Ca2LaAuSe4 (Cmmm, #65) was studied in r2SCAN+D3(BJ) (remark: doubtful: it includes the strain energy of another functional's geometry), where its ΔHf equals -1.76 eV per atom.

TaPd2Au (I4/mmm) was studied in DFT (LDA), where its V/N equals 15.2 Å^3/atom.

Within LDA (VWN), Rh3Ni2Cu (P3m1, #156) is found to have a DOS within ~0.2 eV of EF of 1.596 states/eV per atom, a spin polarisation of the electronic states near the Fermi level of -11.84 % and a maximum spin magnetic moment on a single atom of 0.651 μ_B.

Within PET-OMat-S (machine-learned potential), PdAuAg2Sn6 (P2, #3) (remark: doubtful: it relaxed to a cell whose proportions differ from the given one's by over 8%; without LO-TO splitting) is found to have an ω_max(Γ) of 160 cm-1.

NaSeO2F (P21/m) was studied in DFT-PBEsol, where its ΔHf equals -1.52 eV per atom.

Within GW (G₀W₀@HSE06), CrAl (Fd-3m, #227) (biaxially strained by +3% in the (110) plane) is found to have a computed Eg of 0.69 eV.

antiperovskite Ba3SnO (Pm-3m, #221) (biaxially strained by +3.6% in the (110) plane) was studied in MACE-MPA-0 (machine-learned potential), where its E(ε) − E(0) equals 19.52 meV/atom and its average in-plane stress (tensile positive) equals 2.461 GPa.

Within DFT-PBEsol, LiMgCu12Al2 (Imm2, #44) (biaxially strained by -1.6% in the (010) plane) is found to have a V/N of 11.9 Å^3/atom.

Ca2RuCoSn4 (Amm2) (+1% biaxial strain in the (001) plane) was studied in hybrid DFT (HSE06), where its DOS within ~0.2 eV of EF equals 0.411 states/eV per atom, its E(ε) − E(0) equals 2.263 meV/atom and its average in-plane stress (tensile positive) equals 1.696 GPa.

Within DFT-PBEsol, In2BSbAs2 (Imm2, #44) is found to have a ΔHf of 0.19 eV per atom.

Bi2O2S (Pnnm, #58) was studied in rSCAN, where its orientationally averaged effective hole mass (harmonic average) equals 0.866 m₀.

Within DFT (r2SCAN), Sr2Bi2O7 (C2/m) is found to have a V/N of 19.5 Å^3/atom.

Within HLE17, C15 TaCo2 is found to have a DOS within ~0.2 eV of EF of 0.895 states/eV per atom, a spin polarisation of the electronic states near the Fermi level of 6.39 % and a maximum spin magnetic moment on a single atom of 1.477 μ_B.

Within DFT (r2SCAN), BaPrAlO4 (Fmm2, #42) (remark: doubtful: the cell isn't fully relaxed) is found to have a maximum spin magnetic moment on a single atom of 1.861 μ_B.

Within DFT-PBEsol, CsLaS2 (P63/mmc, #194) is found to have a V/N of 31.4 Å^3/atom.

BaSrZr3O8 (Cm, #8) was studied in MACE-MPA-0 (machine-learned potential), where its lowest optical-branch frequency at the BZ center (negative for an imaginary mode) equals 88.50 cm-1.

KRbCd2Ir2Cl12 (C2, #5) (+2% [100] uniaxial strain) was studied in DFT (r2SCAN) (remark: doubtful), where its orientationally averaged effective hole mass (harmonic average) equals 3.196 m₀.

ScMnPd2 (P4/mmm) was studied in DFT-PBEsol, where its DOS within ~0.2 eV of EF equals 0.572 states/eV per atom, its Fermi velocity averaged over the Fermi surface equals 3.604 10⁵ m/s, its spin polarisation of the electronic states near the Fermi level equals -85.06 %, its arithmetic mean of the Voigt and Reuss shear moduli equals 61.23 GPa, its aggregate Young's modulus Y (VRH) equals 160.8 GPa and its second-order elastic constant C11 equals 197.2 GPa.

Within DFT-PBEsol, Co2Pt (P-3m1, #164) (remark: doubtful) is found to have a magnetocrystalline anisotropy energy E_MCA (positive favors an easy axis) of 0.001 meV/atom and a MAE per unit volume (positive for easy-axis anisotropy) of 0.016 MJ/m³.

monoclinic Ag2CO3 was studied in LAK, where its V/N equals 13.2 Å^3/atom. When it is measured, the volume is 12.57 Å³/atom (diffraction).

InNbO4 (P2/c) was studied in DFT (r2SCAN) (remark: doubtful), where its electron effective mass m* equals 1.16 m₀.

Within hybrid DFT (HSE06), ScMgAg2Au3 (C2) is found to have a ΔHf of -0.38 eV per atom.

Sr2CrSbO6 (C2/m) (spins 120° spiral) was studied in DFT-PBEsol, where its net magnetic moment μ equals 0.00 Bohr magnetons per atom.

Within rVV10, C12H10Cl2ZnN2O4 (P-1, #2) (remark: without LO-TO splitting) is found to have an ω_max(Γ) of 3129 cm-1.

CuAl (Pm-3m, #221) (keeping the NiAl lattice) was studied in EAM (force field), where its bulk elastic modulus equals 73 GPa.

Cd2Be3O5 (I-4m2) was studied in MACE-MPA-0 (machine-learned potential), where its V/N equals 10.2 Å^3/atom.

Within HSE03, TiCu3 (Pm-3m, #221) (remark: doubtful) is found to have a lowest optical-branch frequency at the BZ center (negative for an imaginary mode) of 113.2 cm-1.

Y3CoTe (P21/m, #11) (+3% shear, axes [010] and [100]) was studied in DFT (r2SCAN), where its average nearest-neighbour interatomic distance equals 2.838 angstrom, its shortest center-to-vertex distance in the Te coordination polyhedron equals 3.137 angstrom and its longest Te–neighbour distance in the first coordination sphere equals 3.341 angstrom.

Within hybrid DFT (HSE06), HgSnGePAs (Pm) is found to have a ΔHf of 0.00 eV per atom.

Within optB88-vdW, CrPt2Al4 (R-3m, #166) is found to have a DOS within ~0.4 eV of EF of 0.236 states/eV per atom and a maximum spin magnetic moment on a single atom of 2.873 μ_B.

Within DFT (r2SCAN), YFeO3 (Imma) is found to have a ρ_calc of 5.591 g/cm³, an average nearest-neighbour interatomic distance of 2.044 angstrom, a lattice parameter a of 5.411 angstrom, a unit-cell edge length b of 7.809 angstrom, a lattice parameter c of 5.419 angstrom and a closest interatomic contact involving iron of 1.986 angstrom. In the lab, YFeO3 (perovskite, Pnma) shows a density of 5.667 g/cm³ (from unit-cell volume).

Within WC, Co2TaSi2 (I4/mmm, #139) is found to have a V/N of 12.5 Å^3/atom.